Simulation summary

* Li2CdGeSe4 [I-42m]: PBEsol theoretical smallest direct gap 1.005 eV [measured: Li2CdGeSe4 (Pna21): band gap = 2.5 eV (powder, diffuse reflectance)]
* diamond (C), sheared by +1.5% between the [110] and [001] axes: PBEsol theoretical smallest direct gap 5.319 eV [measured: unstrained C (diamond, Fd-3m): smallest direct gap = 7.4 eV (single crystal, 300 K, type IIa, optical)]
* Al1 As2 In3 N2 [#5]: HSE06 theoretical smallest direct gap 0.705 eV
* Al2 Se1 Sn1 [#122]: M08-SO theoretical smallest direct gap 3.457 eV
* Hg5 Mg1 S3 Se3 [#156]: HSE06 theoretical smallest direct gap 0.407 eV, hole mass (harmonic mean over directions) 0.138 m_e
* Cu2 Hg1 O4 [#141]: HSE06 theoretical smallest direct gap 2.567 eV
* InGa2N3 [I-4m2], +1.5% uniaxial strain along [001]: PBEsol+D3(BJ) theoretical smallest direct gap 0.658 eV
* Cd1 Hg2 Te5 Zn2 [#160]: HSE06 theoretical smallest direct gap 0.870 eV
* LiSi2P3 [Imm2], +0.75% shear strain between [001] and [100]: PBEsol (remark: doubtful: the gap is so narrow that the bands may be crossed or inverted) theoretical smallest direct gap 0.126 eV
* wurtzite-derived Zn2PN3, +2% (010) biaxial strain: PBEsol theoretical smallest direct gap 3.195 eV
* MgCd2ZnTe4 [Amm2]: SG4 theoretical smallest direct gap 1.016 eV
* CuAlSiO4 [Imma]: PBEsol (remark: doubtful: the gap is so narrow that the bands may be crossed or inverted) theoretical smallest direct gap 0.154 eV